Calculated properties

compound & symmetry & case & functional & remark & result & experimental value \\
\hline
lonsdaleite Ge & - & +1.2% biaxial strain in the (10-10) plane & PBEsol & without LO-TO splitting & maximum zone-center phonon frequency (no LO-TO splitting) 283 cm-1 & unstrained Ge (4-layer polytype, P63/mmc): highest zone-centre phonon 299 cm⁻¹ (powder, Raman) \\
ellisite (Tl$_{3}$AsS$_{3}$) & #160 & - & r2SCAN & - & formation energy per atom -0.40 eV atom⁻¹ & - \\
ScAgSe$_{2}$ & #123 & - & PBEsol & - & calculated energy gap 0.00 eV & - \\
SnHfS$_{2}$Se$_{2}$ & #156 & - & PBE+D3(BJ) & - & electron effective mass 0.39 m_e & - \\
MoWTe$_{4}$ & #187 & - & optB88-vdW & - & mean atomic volume 26.6 Å³/atom & - \\
Ir$_{3}$Ru$_{7}$ & #156 & +2.25% shear strain between [11-20] and [1-100] & MACE-MPA-0 (machine-learned potential) & - & energy relative to the unstrained structure 5.274 meV atom⁻¹; shear stress component 5.351 GPa & - \\
rutile VO$_{2}$ & #136 & no spin & LDA+U & doubtful: it includes the strain energy of another functional's geometry & ΔE with respect to the FM-initialized state 338.8 meV per V atom & - \\
PbGa$_{2}$ZnO$_{6}$ & #187 & - & HSEsol & - & calculated energy gap 0.00 eV & - \\
FeTi & Pm-3m & - & PET-OMat-S (machine-learned potential) & - & mean atomic volume 12.9 Å³/atom & volume 13.18 Å³/atom (diffraction) \\
ZnCdMgO$_{3}$ & #156 & - & PBEsol & - & polycrystalline shear modulus in the Voigt-Reuss-Hill approximation 31.90 GPa; modulus of elasticity (Hill average) 87.75 GPa; second-order elastic constant C$_{11}$ 167.5 GPa; second-order elastic constant C$_{12}$ 88.40 GPa; second-order elastic constant C$_{13}$ 83.19 GPa & - \\
AlCuRu$_{2}$ & #31 & +3% biaxial strain in the (001) plane & PBEsol & - & density of states within about 0.2 eV of the Fermi energy 0.937 states/eV per atom; energy relative to the unstrained structure 24.30 meV atom⁻¹; average in-plane stress (tensile positive) 10.12 GPa & - \\
WTaTi & #74 & - & EAM (force field) & - & bulk modulus B 185 GPa & - \\
SnZr$_{2}$Hf$_{2}$S$_{10}$ & #164 & +0.75% biaxial strain in the (0001) plane & PBE+D3(BJ) & - & hole effective mass m$_{h}$* harmonically averaged over directions 0.674 m_e; energy relative to the unstrained structure 1.080 meV atom⁻¹; average in-plane stress (tensile positive) 1.208 GPa & - \\
Ni$_{3}$Co$_{3}$Pt$_{2}$ & #99 & - & PBEsol & - & mean atomic volume 11.7 Å³/atom & - \\
Cd2STe & R3m & - & PBEsol & - & bulk modulus B 49 GPa & - \\
ZrAl$_{2}$PbO$_{6}$ & #155 & - & PBEsol & - & calculated E$_{g}$^dir 2.786 eV & - \\
Mg$_{2}$PCl & #187 & - & LDA & - & calculated energy gap 1.07 eV & - \\
Al4AsSb3 & Cmmm & - & LDA & - & mean atomic volume 20.4 Å³/atom & - \\
HfMoC2 & P4/mmm & - & PBE & - & formation energy per atom -0.43 eV atom⁻¹ & - \\
antifluorite Rh$_{2}$P & - & - & vdW-DF-cx & - & mean atomic volume 14.0 Å³/atom & volume 13.90 Å³/atom (diffraction) \\
SnSi$_{3}$C$_{4}$ & #38 & -0.8% uniaxial strain along [100] & PBEsol & - & first-shell Sn bond distance (max.) 2.106 Å; ⟨ε$_{⊥}$⟩ 0.144 % & - \\
BaLi2 & P6/mmm & - & PBEsol & - & mean atomic volume 36.1 Å³/atom & - \\
WSeTe & - & sheet, +1.5% biaxial strain in its plane & HSE06 & doubtful & CBM depth below vacuum 3.39 eV & - \\
zinc-blende AlP & - & +1.5% biaxial strain in the (001) plane & GFN1-xTB (tight binding) & - & mean atomic volume 21.8 Å³/atom & - \\